DFT results

At the PBEsol level, intermetallic AgCo4 (I4/m, no. 87) shows a volume of 11.6 Å³/atom.

According to r2SCAN, MAX-phase Mo2GaC has a D(E) averaged from about 0.2 eV below to about 0.2 eV above EF of 0.536 states/eV per atom.

According to MACE-MPA-0 (machine-learned potential), UPd2Si2 (I4/mmm) (+3.6% biaxial strain in the (001) plane, other dimensions held) has an E(ε) − E(0) of 35.59 meV/atom and an average in-plane stress (tensile positive) of 8.455 GPa.

At the r2SCAN level, In4GaN5 (indium gallium nitride) (I4/m, no. 87) (+0.8% uniaxial strain along [100]) shows an E(ε) − E(0) of 0.502 meV/atom and a σ (uniaxial, tension positive) of 1.823 GPa.

According to HSE06, Ba2CaRuSe6 (barium calcium ruthenium selenide) (I4/m, no. 87) (+2.4% biaxial strain in the (001) plane, other dimensions held) has a maximum atom-resolved spin moment of 0.027 Bohr magnetons.

According to r2SCAN, PbZn4S3Te2 (I4/mmm, no. 139) (on the lattice of PbCd4S3Te2) has a ⟨dNN⟩ of 2.530 Å.

At the PET-OMat-S (machine-learned potential) level, Ca2FeIr4Ge3 (calcium iron iridium germanide) (P-4m2, no. 115) shows a shear modulus (VRH average) of 45.51 GPa, an isotropic Young's modulus in the Voigt–Reuss–Hill (VRH) scheme of 122.8 GPa, a C11 of 179.6 GPa, a C12 of 101.9 GPa, a C13 of 116.2 GPa and a C33 of 204.6 GPa.

According to r2SCAN+D3(BJ), C2F6Hg2O6S2 (P-1, no. 2) (at 1.5 GPa) has a volume of 13.3 Å³/atom. Experiment gives C2F6Hg2O6S2 (P-1) at ambient pressure a volume of 15.53 Å³/atom (diffraction).

According to HSE06, RbSeO2F (P21/m, no. 11) has a calculated energy gap of 5.20 eV.

According to AM05, YGe2 (Cmcm) has a D(E) averaged from about 0.2 eV below to about 0.2 eV above EF of 0.440 states/eV per atom.

At the mBEEF level, Fe3Co2Ni7 (C2) (+1% biaxial strain in the (001) plane) shows a D(E) averaged from about 0.4 eV below to about 0.4 eV above EF of 0.530 states/eV per atom, a degree of spin polarisation around EF of -46.08 % and a maximum atom-resolved spin moment of 3.068 Bohr magnetons.

According to PET-OMAD-S (machine-learned potential), ZnS (zinc sulfide) (P63mc, no. 186) (+1.2% uniaxial strain along [11-20]) has an E(ε) − E(0) of 0.784 meV/atom and a σ (uniaxial, tension positive) of 1.089 GPa.